| Compound | Space group | Case | Functional | Atomic volume [Å³ per atom] | experiment |
|---|---|---|---|---|---|
| Mn$_3$Pt | P-4m2 | - | r²SCAN | 14.6 | Mn3Pt (Pm-3m): volume = 14.08 Å³/atom (diffraction) |
| K2TaVN4 | C2221 | no spin | r²SCAN+rVV10 | 17.1 | - |
| LiVSi$_2$O$_6$ | C2/c | - | r²SCAN+U | 10.4 | volume = 10.33 Å³/atom (diffraction) |
| stillwellite-type LaSiBO$_5$ | P3$_1$ | - | r²SCAN | 11.5 | volume = 11.33 Å³/atom (diffraction) |
| Ba$_3$SrTa$_2$O$_9$ | P-3m1 | ISPIN = 1 | GGA-PBE | 16.0 | Ba3SrTa2O9 (P63/mmc): volume = 16.34 Å³/atom (diffraction) |
| Rb$_2$BeP$_2$ | Cmc2$_1$ | - | r²SCAN+rVV10 | 24.9 | - |
| FeCoB | Fmmm | - | r²SCAN | 8.8 | - |
| LiMgMn$_2$S$_4$ | Pmn2$_1$ | - | r²SCAN | 21.1 | - |
| Ba$_6$MgSnO$_2$ | Fm-3m | - | r²SCAN+rVV10 | 33.2 | - |
| hexagonal Mg₃MnH₇ | P6₃/mmc, No. 194 | - | r²SCAN | 8.7 | - |
| Yb$_2$Pt | Fddd | - | GGA-PBE | 25.1 | - |
| Y$_3$MgH$_4$ | P4/mmm | - | r²SCAN | 15.7 | - |